moissanite-6H (SiC), ε<sub>biax</sub> = +2.4% in the (11-20) plane, all other strains zero by PBEsol → avg. NN distance r<sub>NN</sub> 1.908 Å, distance from silicon to the closest atom in its first coordination shell 1.907 Å, largest Si–ligand distance in the first coordination shell 1.936 Å
Sc2GaN3 in P-3m1 by GW (G₀W₀@PBE) → theoretical E<sub>g</sub> 1.8 eV
trigonal Zr<sub>2</sub>N<sub>2</sub>S in P-3m1, #164, +3% (0001) biaxial strain by HSE06@PBE → theoretical E<sub>g</sub> 1.7 eV [measured: Zr2N2S (P63/mmc): optical gap 2.9 eV (film, nanostructure, 99 nm, ellipsometry)]
GaAl2As3 in I-4m2 by PET-MAD-S 1.6 (machine-learned potential) → volume per atom 23 Å³ per atom
tetragonal ZnF<sub>2</sub> by HSE06@PBE → theoretical E<sub>g</sub> 6.1 eV [measured: band gap 7.0 eV]
trigonal AlYNAs in P3m1, #156 by PBEsol → directionally averaged hole effective mass (harmonic mean) 0.302 m_0
cubic Li<sub>3</sub>Sb, 3 GPa by PBEsol → Hill-averaged shear modulus G<sub>H</sub> 34.18 GPa, isotropic Young's modulus in the Voigt–Reuss–Hill (VRH) scheme 81.86 GPa, elastic stiffness coefficient c<sub>11</sub> 64.14 GPa, elastic stiffness coefficient c<sub>12</sub> 35.61 GPa, elastic stiffness coefficient c<sub>44</sub> 60.50 GPa
trigonal Ru<sub>2</sub>Nb<sub>4</sub>CN in P-3m1, #164 by PBE → average DOS within approximately ±0.2 eV of the Fermi level 0.704 states/eV per atom
L21 AlPd<sub>2</sub>Zr by PBEsol → average DOS within approximately ±0.2 eV of the Fermi level 0.684 states/eV per atom, average v<sub>F</sub> 3.961 10⁵ m/s
MnP-type PtSi by PBEsol (remark: without LO-TO splitting) → maximum zone-center phonon frequency (no LO-TO splitting) 411 1/cm
KF in Fm-3m by PET-OMAD-S (machine-learned potential) → bulk modulus 31 GPa [measured: bulk modulus 30.5 GPa (NaCl structure, 298 K, adiabatic)]
CuAu-ordered GaAs<sub>0.5</sub>P<sub>0.5</sub> in P-4m2, #115 by PBEsol → volume per atom 21 Å³ per atom
Mo in Im-3m, +3% uniaxial strain along [111] by PBEsol → basal-plane ρ<sub>e</sub>-ph at room temperature 5.586 μΩ cm, ρ<sub>c</sub> (phonon-limited, 300 K) 5.572 μΩ cm, e-ph coupling constant 0.441, electron mean free path (EMFP) at room temperature 12.23 nm [measured: unstrained Mo (Im-3m): resistivity 5.17 μΩ cm (273 K); unstrained Mo (bcc, Im-3m): resistivity 5.2 μΩ cm (273 K), electron–phonon coupling constant 0.41 (by McMillan's formula, from McMillan equation with mu* = 0.13)]
tetragonal Cu<sub>2</sub>CoMo in P4mm, #99, lattice fixed to that of TiCoCu<sub>2</sub> by PBEsol → ħω_p,c 3.814 eV, ρ<sub>0λ</sub> averaged over transport directions 9.918 10⁻¹⁶ Ω m², basal-plane ρλ 11.76 10⁻¹⁶ Ω m², c-axis resistivity scaling figure of merit (ρ<sub>0λ</sub>) 7.553 10⁻¹⁶ Ω m²
ScInN2 in P4/mmm by PBEsol → bulk modulus 195 GPa
tetragonal ordered SrSe<sub>0.5</sub>S<sub>0.5</sub> in P4/mmm, #123 by PBE → polycrystalline transverse sound velocity 2.707 km s⁻¹, θ<sub>D</sub> from elastic constants 288.8 K
cubic PtScSb in F-43m, #216, lattice fixed to that of ScNiSb by PBEsol → theoretical E<sub>g</sub> 0.8 eV
rock-salt TiC, applied [110]–[001] shear of +1.12% by PBE → average DOS within approximately ±0.2 eV of the Fermi level 0.152 states/eV per atom, average v<sub>F</sub> 5.492 10⁵ m/s, Drude ħω_p (rms average over x, y and z) 3.559 eV, ρ<sub>0λ</sub> averaged over transport directions 23.66 10⁻¹⁶ Ω m², elastic strain energy 0.635 meV per atom, shear stress 1.815 GPa
rock-salt HfC in Fm-3m, #225 by r2SCAN → electron-phonon resistivity at 300 K 13 μΩ cm [measured: resistivity 37 μΩ cm (295 K, handbook value)]
B2 RuTi in Pm-3m by PET-MAD-S 1.6 (machine-learned potential) → Hill-averaged shear modulus G<sub>H</sub> 102.9 GPa, isotropic Young's modulus in the Voigt–Reuss–Hill (VRH) scheme 256.1 GPa, elastic stiffness coefficient c<sub>11</sub> 390.6 GPa, elastic stiffness coefficient c<sub>12</sub> 55.44 GPa, elastic stiffness coefficient c<sub>44</sub> 73.41 GPa, Hill-averaged Poisson ratio 0.245
CaMoO4 in I41/amd by PBEsol → crystal density 3.749 g/cm³, avg. NN distance r<sub>NN</sub> 1.865 Å, unit-cell edge length a 7.348 Å, unit-cell edge length c 6.564 Å, mean distance d<sub>avg</sub> of the 4 nearest atoms from the Mo site 1.769 Å [measured: CaMoO4 (powellite, I41/a): density 4.34 g/cm³ (average specific gravity of natural samples)]
dolomite-type Cd<sub>0.5</sub>Mg<sub>0.5</sub>CO<sub>3</sub> by PET-OMAD-S (machine-learned potential) → volume per atom 10 Å³ per atom [measured: volume 10.30 Å³/atom (diffraction)]
hexagonal SnPt by PBEsol → basal-plane ρ<sub>e</sub>-ph at room temperature 6.181 μΩ cm, ρ<sub>c</sub> (phonon-limited, 300 K) 14.21 μΩ cm, e-ph coupling constant 0.350, electron mean free path (EMFP) at room temperature 14.14 nm
trigonal GaBNP in P3m1, #156, +2.4% (0001) biaxial strain by GW (G₀W₀@PBE) → theoretical smallest direct gap 1.373 eV